Simulation summary

| Crystal | Space group | System | Method | Theoretical minimum direct energy gap [eV] | experiment |
|---|---|---|---|---|---|
| ordered Ga₀.₂₅Al₀.₇₅N | P-43m, No. 215 | at a pressure of 5 GPa | DD-RSH-CAM | 5.465 | Ga0.25Al0.75N (alloy, wurtzite, P63mc): band gap 5.25 eV (film, 300 K, deep-UV photoluminescence) |